Calculated properties

When the (010) surface of HfWO$_{4}$ [No. 65] (6.9 Å film) is calculated with r2SCAN meta-GGA, the work function is 3.69 eV.
When the neutral V$_{\mathrm{S}}$ defect (site 3 of 3) in Hf$_{2}$Sn$_{2}$S$_{3}$Se$_{5}$ [No. 6] (24-atom cell, from the pure elements) is calculated with DFT (PBE) (remark: doubtful: it includes the strain energy of another functional's geometry), the formation energy is 1.09 eV.
We ran MACE-MPA-0 (machine-learned potential) on PdPb$_{2}$ [No. 140] and found that its volume is 24.3 Å³ per atom. As measured, it has a volume of 22.95 Å³/atom (diffraction).
We ran SevenNet-0 (machine-learned potential) on the (010) surface of ordered Cd$_{0.25}$Zn$_{0.75}$O [No. 8] (8.3 Å film) and found that its surface energy is 0.72 J/m².
We ran DFT (PBEsol) on KTiZrSnO$_{6}$ [No. 8] and found that its volume is 19.8 Å³ per atom.
We ran r2SCAN meta-GGA on the (11$\bar{2}$0) surface of delafossite copper gallium oxide (7.4 Å film) and found that its calculated band gap is 0.91 eV. In the lab, bulk CuGaO2 (R-3m) shows a band gap of 2.55 eV (powder, optical absorption).
We ran HSE06@PBE on SiO2 [Pna21] and found that its calculated widest gap near the Fermi level is 7.428 eV and its calculated gap between filled and empty levels is 7.428 eV. As measured, SiO2 (phase not stated) has a band gap of 9.0 eV (indirect).
We ran DFT-LDA on the (11$\bar{2}$0) surface of Ti$_{3}$NbN$_{4}$ [No. 166] (7.4 Å film) and found that its density of states within about 0.2 eV of the Fermi level is 0.546 states/eV per atom.
When the (010) surface of Sc3Al2N5 [Immm] (6.6 Å film) is calculated with r2SCAN meta-GGA, the calculated smallest direct gap is 1.359 eV.
We ran r²SCAN+D3(BJ) on the (11$\bar{2}$0) surface of Mg$_{2}$Cd$_{2}$Se$_{3}$Te [No. 156] (11.0 Å film) (remark: doubtful: it includes the strain energy of another functional's geometry) and found that its surface energy is 0.45 J/m².
We ran optB88-vdW on a (001)-oriented slab of aluminum tantalate (about 10 Å thick) and found that its electron affinity is 3.99 eV.
We ran PET-OMat-S (machine-learned potential) on Bi$_{2}$FeRuO$_{6}$ [No. 146] (remark: doubtful: the cell and its end members may not have kept one structure) and found that its energy of mixing from BiRuO3 and BiFeO3 in the R3c structure is -9.144 meV/atom.